* YBiO2Br2 in P4/nmm: r²SCAN+rVV10 crystal density 6.61 g/cm³, energy above the convex hull of competing phases 3 meV/atom, cohesive energy of the solid 4.87 eV per atom
* rock-salt CsH: DD-r²SCANH with spin-orbit coupling DD-r2SCANH minimum direct gap minus fundamental gap 0.00 eV
* InI (indium iodide) in Pm-3m: r²SCAN+rVV10 atomic volume 36.0 Å³/atom; vs experimental value: InI (Cmcm): volume 37.20 Å³/atom (diffraction)
* HfNiBC in Pm: DFT-r2SCAN magnetization M 0.00 μ_B/atom
* Cs2AgP (cesium silver phosphide) in Cmcm: DFT-r2SCAN crystal density 4.79 g/cm³, cohesive energy of the solid 2.32 eV per atom
* ThNiB4 in P4/mmm: DFT-r2SCAN atomic volume 10.6 Å³/atom
* Sr2MgO2Br2 in I4/mmm: DFT-HSE06 calculated lowest direct bandgap 5.64 eV
* RbTlS (rubidium thallium sulfide) in P63/mmc: HSEsol atomic volume 29.0 Å³/atom